PET-OMAD-S (machine-learned potential) gives Ti₂SiGe (space group P2/m) (+1.5% biaxial strain parallel to (001)) a cell volume per atom of 15 Å^3/atom. rSCAN predicts that MoIrO₅ (space group Amm2) has a D(E) averaged from about 0.2 eV below to about 0.2 eV above EF of 0.245 states/eV per atom. GW (G0W0 from LDA) predicts that hexagonal diamond silicon has a theoretical VBM–CBM gap of 1.0 eV. Experimentally, it has an optical gap of 1.2 eV (4H, single crystal). DFT (PBE) predicts that Co8Ge5Si3 (space group R3) (+2.25% shear strain between [0001] and [1-100]) has a theoretical VBM–CBM gap of 0.0 eV. DFT (PBEsol) gives NbTaLi₂O₆ (space group C2) a smallest first-neighbour distance of tantalum of 1.958 Å and a maximum distance from Ta to its first-shell neighbors of 2.030 Å. MACE-MPA-0 (machine-learned potential) predicts that Co₃IrSi₄ (space group R3) (remark: without LO-TO splitting) has a top zone-centre optical mode of 414 cm⁻¹. DFT (PBEsol) predicts that cubic CsPbCl3 (space group Pm-3m) has a hole effective mass mh* harmonically averaged over directions of 0.177 m_0, a modulus of rigidity (Hill average) of 10.04 GPa, a Hill-averaged Young's modulus of 26.57 GPa, a single-crystal elastic constant C11 of 59.19 GPa and a single-crystal elastic constant C12 of 8.03 GPa. Measurements on CsPbCl3 (Pm-3m) find a shear modulus of 5.67 GPa (cubic perovskite, 323 K, Hill average of single-crystal constants, pulse ultrasonic elastic constants). DFT (r2SCAN) gives Ti2ZrCN2 (space group I4/mmm) (-3% biaxial strain in the (110) plane) an a of 3.126 Å, a c of 12.67 Å, a calculated density of 6.096 g cm⁻³, an average nearest-neighbor distance ⟨dNN⟩ of 2.058 Å, a smallest first-neighbour distance of zirconium of 2.160 Å and a maximum distance from Zr to its first-shell neighbors of 2.260 Å. DFT (PBE) gives bcc niobium a D(E) averaged from about 0.2 eV below to about 0.2 eV above EF of 1.543 states/eV per atom, a mean magnitude of the group velocity on the Fermi surface of 5.509 10⁵ m/s, a modulus of rigidity (Hill average) of 26.03 GPa, a Hill-averaged Young's modulus of 74.29 GPa, a single-crystal elastic constant C11 of 241.5 GPa and a single-crystal elastic constant C12 of 133.3 GPa. Experiment gives it a shear modulus of 37.5 GPa (bcc, polycrystal, 298 K), a Young's modulus of 104 GPa (298 K, dynamic impact), a C11 of 240.2 GPa (single crystal) and a C12 of 134.5 GPa (bcc, single crystal, 300 K, adiabatic). PET-OMat-S (machine-learned potential) gives Ga₆PAs₅ (space group P3m1) a lowest q = 0 optical phonon frequency ν_opt (minus sign if imaginary) of 38.35 cm⁻¹. GFN1-xTB (tight binding) gives boron nitride (BN) (space group P6₃/mmc) a modulus of rigidity (Hill average) of 79.68 GPa, a Hill-averaged Young's modulus of 197.6 GPa, an E − E(R3m) of -0.32 meV atom⁻¹ and a ν_VRH of 0.240. Measurements on it find a Young's modulus of 84 GPa (hexagonal, ceramic) and a Poisson's ratio of 0.3 (hexagonal (h-BN)). Measurements on BN (cubic (c-BN), F-43m) find a shear modulus of 405 GPa. rSCAN predicts that gamma-P3N5 (space group Imm2) (-3.6% biaxial strain in the (001) plane, other dimensions held) has a hole effective mass mh* harmonically averaged over directions of 0.986 m_0, an E_strained − E_unstrained of 51.37 meV atom⁻¹ and a mean in-plane stress (negative in compression) of -25.90 GPa. GW (G0W0 from PBE) gives cubic perovskite cesium strontium fluoride a theoretical VBM–CBM gap of 9.6 eV. DFT-LDA gives La₂SSe₂ (space group P6̄m2) (remark: without LO-TO splitting) a top zone-centre optical mode of 332 cm⁻¹. PET-OMat-S (machine-learned potential) gives V₂NdSrO₅ (space group P4/mmm) a cell volume per atom of 13 Å^3/atom. MACE-MPA-0+D3(BJ) (machine-learned potential) predicts that lithium hydroxide (LiOH) (space group P4/nmm) (-0.75% axial strain in the [100] direction) has an E_strained − E_unstrained of 0.071 meV atom⁻¹ and a longitudinal stress in uniaxial tension (+) or compression (−) of -0.341 GPa. PET-OMAD-S (machine-learned potential) predicts that Ti₃HfO₈ (space group Cmmm) (+2% strain along the [100] axis, no transverse cell relaxation) has an E_strained − E_unstrained of 5.651 meV atom⁻¹ and a longitudinal stress in uniaxial tension (+) or compression (−) of 8.120 GPa. DFT (PBE) gives Co₃Fe (space group Pm3̄m) a magnetization M of 1.9 Bohr magnetons per atom. PBE0@PBE predicts that orthorhombic germanium selenide (-4.5% strain along the [001] axis, no transverse cell relaxation) has a theoretical direct gap Eg,dir of 1.804 eV. When unstrained GeSe (orthorhombic layered, Pnma) is measured, the smallest direct gap is 1.21 eV (300 K, photoreflectance). DFT (PBEsol) gives Al₄Sb₃P (space group P4̄3m) (+2% axial strain in the [111] direction) (remark: doubtful) a ⟨ε∞⟩ of 11.56. DFT-LDA predicts that MoNbS₄ (space group P6̄m2) (-0.5% axial strain in the [112̄0] direction) has a theoretical VBM–CBM gap of 0.0 eV. AM05 gives fcc ruthenium an incompressibility of 346 GPa. Experimentally, Ru (P63/mmc) has a bulk modulus of 310.6 GPa (single crystal, 298 K, Reuss value from single-crystal elastic constants). DFT (PBEsol) gives TiCr2MoN4 (space group Pmm2) a spin polarization ratio near the Fermi energy of -4.70 % and a largest on-site spin moment of 0.116 μ_B. PET-OMat-S (machine-learned potential) gives TiZrHf₂O₈ (space group P4̄2m) (+0.75% biaxial strain parallel to (001)) a lowest q = 0 optical phonon frequency ν_opt (minus sign if imaginary) of 92.74 cm⁻¹. DFT (PBEsol) gives MoWS₄ (space group Pm) (-1.2% biaxial strain parallel to (001)) a D(E) averaged from about 0.4 eV below to about 0.4 eV above EF of 0.301 states/eV per atom. PET-OMAD-S (machine-learned potential) predicts that GeSiN₂O (space group P2₁) (-1% axial strain in the [010] direction) has a cell volume per atom of 13 Å^3/atom. DFT (PBEsol) gives CeFeCoGe2 (space group I-4m2) an enthalpy of formation of -0.6 eV atom⁻¹. DFT (PBE) predicts that LiAgGeS3 (space group P21) (+2% biaxial strain in the (001) plane, other dimensions held) has an E_strained − E_unstrained of 4.693 meV atom⁻¹ and a mean in-plane stress (negative in compression) of 1.660 GPa. DFT (PBE) gives Cu₆NiPt (space group P4/mmm) an enthalpy of formation of -0.1 eV atom⁻¹. DFT (PBEsol) predicts that SnGeSi₂O₈ (space group Pm) (-1% biaxial strain parallel to (001)) has a theoretical VBM–CBM gap of 2.4 eV. rigid-ion Morse (force field) predicts that Zn₃MgO₄ (space group Cm) (under biaxial strain of -4.5% in the (100) plane, other dimensions fixed) has an E_strained − E_unstrained of 56.21 meV atom⁻¹ and a mean in-plane stress (negative in compression) of -18.97 GPa. PBEsol+D3(BJ) gives Zn₃CdO₄ (space group P4mm) a theoretical VBM–CBM gap of 0.0 eV. Experimentally, Zn3CdO4 (alloy, P63mc) has a band gap of 2.46 eV (film, near-band-edge luminescence).